Formula & Space group & Case & Theory & Result & measured \\
\hline
Ta3SnGe5 & C2, No. 5 & - & DFT (r2SCAN) & density of states within about 0.2 eV of the Fermi energy 0.355 states/eV per atom & - \\
Ni4Ru5Cu & P4/mmm & - & DFT (r2SCAN) & density of states within about 0.2 eV of the Fermi energy 1.187 states/eV per atom & - \\
InGe2Te3 & Immm, No. 71 & +3% biaxial strain in the (001) plane, other dimensions held & DFT (PBEsol) & density of states within about 0.2 eV of the Fermi energy 0.391 states/eV per atom; energy difference ΔE with respect to the unstrained lattice 17.46 meV per atom; avg. in-plane stress (+ = tension) 3.240 GPa & - \\
LaSm5IrSe2 & Amm2, No. 38 & on the lattice of LaLu5IrSe2 & DFT (PBEsol) & density of states within about 0.2 eV of the Fermi energy 4.619 states/eV per atom; spin polarisation of the electronic states near the Fermi level 85.71 %; maximum spin magnetic moment on a single atom 5.854 μ_B & - \\
Zr2Ir3CuSi4 & P-4m2, No. 115 & +1% biaxial strain in the (001) plane & DFT (r2SCAN) & density of states within about 0.2 eV of the Fermi energy 0.397 states/eV per atom; energy difference ΔE with respect to the unstrained lattice 0.917 meV per atom; avg. in-plane stress (+ = tension) 1.020 GPa & - \\
MnCoGe & P63/mmc, No. 194 & -2.25% uniaxial strain along [11-20] & SOGGA & density of states within about 0.2 eV of the Fermi energy 0.803 states/eV per atom; spin polarisation of the electronic states near the Fermi level -12.01 %; maximum spin magnetic moment on a single atom 2.463 μ_B & MnCoGe (hexagonal Ni2In-type, P63/mmc): ordered moment 2.4 μB (for Mn, NMR) \\
HgInAs & C2/m & +2.4% uniaxial strain along [001], other dimensions held & DFT (PBEsol) & density of states within about 0.2 eV of the Fermi energy 0.342 states/eV per atom; longitudinal stress in uniaxial tension (+) or compression (−) 2.033 GPa & - \\
TaPtSe3Te & Cm, No. 8 & +2% biaxial strain in the (100) plane & rev-vdW-DF2 & density of states within about 0.2 eV of the Fermi energy 0.571 states/eV per atom; energy difference ΔE with respect to the unstrained lattice 6.708 meV per atom; avg. in-plane stress (+ = tension) 2.257 GPa & - \\
TiRu3 & Pm-3m, No. 221 & - & MS-PBEl & density of states within about 0.2 eV of the Fermi energy 1.149 states/eV per atom; ⟨vF⟩ 4.431 10⁵ m/s & - \\
AlMo5 & Cmmm, No. 65 & +0.75% biaxial strain in the (010) plane & DFT (r2SCAN) & density of states within about 0.2 eV of the Fermi energy 0.795 states/eV per atom; energy difference ΔE with respect to the unstrained lattice 1.785 meV per atom; avg. in-plane stress (+ = tension) 2.604 GPa & - \\
Al4N2AsBi & P3m1, No. 156 & at 10 GPa & DFT (PBEsol) & density of states within about 0.2 eV of the Fermi energy 0.265 states/eV per atom & - \\
Au3AgSn3 & Cm & +1% biaxial strain in the (100) plane, other dimensions held & DFT (PBEsol) & density of states within about 0.2 eV of the Fermi energy 0.371 states/eV per atom; energy difference ΔE with respect to the unstrained lattice 2.241 meV per atom; avg. in-plane stress (+ = tension) 1.789 GPa & - \\